Simulation summary

Formula  Symmetry  Case  Theory  Remark  Result  experiment
monoclinic tin platinum sulfide SnPtS4  P2/m  nanosheet, 3-layer stack  PET-OMat-S+D3(BJ) (machine-learned potential)  -  cleavage energy 0.46 J/m²  -
triclinic Pb3CdSeSTe2  P1  -  DFT-PBEsol  -  volume 28.5 Å³ per atom  -
trigonal ZrNbCN  P3m1  -  PET-OMAD-S (machine-learned potential)  -  elastic constant C44 121.7 GPa; Poisson's ratio (Hill average) 0.259; longitudinal speed of sound in a polycrystal 7.607 km/s; transverse speed of sound in a polycrystal 4.340 km/s; elastic Debye temperature 638.5 K  -
tetragonal ordered Na3OCl0.5I0.5  P4/mmm  -  DFT-PBE  -  lattice constant a 4.640 Å; lattice constant c 9.282 Å; density 2.761 g/cm³; mean distance to the nearest neighbour 2.495 Å; mean distance from Cl to its 12 nearest neighbours 3.231 Å  -
Pt2SSe2Te  Cm  (010) surface, 3.8 Å film  DFT-PBE  -  mean distance to the nearest neighbour 2.371 Å; distance between the film's outermost nuclei 2.590 Å; shortest distance between two atoms 2.275 Å  -
orthorhombic chromium manganese antimonide CrMnSb2  Pnnm  -  DFT-PBEsol  -  lattice constant a 5.543 Å; lattice constant b 6.883 Å; lattice constant c 3.975 Å  -
rhombohedral ordered Ga0.5Al0.125In0.375N  R-3m  -  DFT-PBE  -  density 7.277 g/cm³; mean distance to the nearest neighbour 2.181 Å; lattice constant a 6.265 Å; lattice constant c 15.35 Å; mean distance from In to its 6 nearest neighbours 2.286 Å; mean distance from Al to its 6 nearest neighbours 2.175 Å  -
monoclinic lanthanum yttrium scandium oxide LaYSc2O6  Cm  -  DFT (LDA)  without LO-TO splitting  highest zone-center phonon frequency 657 cm⁻¹  -
MoGaAs  Fmm2  Sb substituting for As, under +0.8% of biaxial strain in the (110) plane, 20% Sb  DFT-PBEsol  -  lattice constant a 4.690 Å; lattice constant b 4.675 Å; lattice constant c 8.398 Å; mean distance from the doped site to its 14 nearest neighbours 2.932 Å; change in volume per atom 1.350 %  -
trigonal ordered ZnSe0.5Te0.5  P3m1  point defect P_Te, on 1 of 9 sublattice sites  DFT-PBE  doubtful: it includes the strain energy of another functional's geometry  substitution energy 0.87 eV  -
hexagonal TiSSe  P63mc  nanosheet, 1 ML  DFT-PBEsol  -  electron affinity 5.76 eV  -
hexagonal ordered Zr0.5Ti0.5N  P-6m2  -  PET-MAD-S 1.6 (machine-learned potential)  -  formation energy -1.88 eV per atom  -
SiTe2  P-3m1  sheet, 1 layer  DFT (LDA)  -  density of states within about 0.2 eV of the Fermi level 0.448 states/eV per atom  -
orthorhombic hafnium phosphide Hf3P2  Pnma  (010) facet, film 5.3 angstroms in thickness  DFT-PBEsol  -  work function 3.92 eV  -
trigonal AuCuSn2 intermetallic  P-3m1  -  DFT-PBE  -  lattice constant a 4.313 Å; lattice constant c 5.333 Å; density 9.623 g/cm³; mean distance to the nearest neighbour 2.720 Å; shortest distance between two atoms 2.667 Å  a = 4.26, c = 5.269 Å (single crystal, X-ray diffraction)
β-germanium(IV) nitride  -  (0001) facet, film 7.7 angstroms in thickness  DFT-r2SCAN  -  calculated smallest direct gap 1.189 eV  -